r²SCAN+rVV10 predicts that SiB2O5 (space group P3121) has a magnetic moment per atom of 0.00 μB per atom.

DFT-r2SCAN predicts that Li4NbV2Mo5N12 (space group P-6) has an atomic volume of 9.4 Å³/atom.

DFT-r2SCAN predicts that TiMn (space group Pm-3m) has a ρ_calc of 6.14 g/cm3, an energy relative to competing phases of -21 meV per atom, a crystal binding energy relative to isolated atoms of 4.08 eV per atom and a D(E_F) of 0.87 per eV per atom.

r²SCAN+rVV10 gives NiPtTaTe2 (space group Pnma) a ΔH_f of -0.43 eV per atom.

r²SCAN+U predicts that vanadium(IV) oxide (space group P42/m) has a calculated band-gap energy of 0.56 eV. In experiments on VO2 (phase not stated), the band gap is 0.6 eV (approximate value).

G0W0@HSE06 with spin-orbit coupling predicts that CdGaBiSe (space group P63mc) (start: HSE06) has an energy margin of the topological classification (G0W0) of 0.57 eV, an E_inv (G0W0, negative for inverted bands) of -0.57 eV and a persistent inversion energy in the single-shot GW approximation of -0.57 eV.

DFT-r2SCAN predicts that Mn3Ir9B4 (space group R3m) (remark: the magnetic order is undecided) has a magnetic moment per atom of 0.27 μB per atom.

r²SCAN+U gives NiCoO3 (space group R3) an atomic volume of 8.8 Å³/atom.

DFT-r2SCAN predicts that Ca5Zr3Ge6SiTeO28 (space group Pm) has an atomic volume of 10.8 Å³/atom.

DFT-r2SCAN predicts that RuNb2O6 (space group Pbcn) has an atomic volume of 11.3 Å³/atom.

DFT-PBEsol gives MnFeB2 (space group Pmmn) (remark: the magnetic order is undecided) a magnetic moment per atom of 0.68 μB per atom. In experiments on MnFeB2 (alloy, Pnma), the saturation moment per atom is 0.6816 μB (magnetometry).

DFT-r2SCAN predicts that a TeSeO4(0 1 0) slab (space group Ima2) has a γ_surf of 0.42 J/m^2.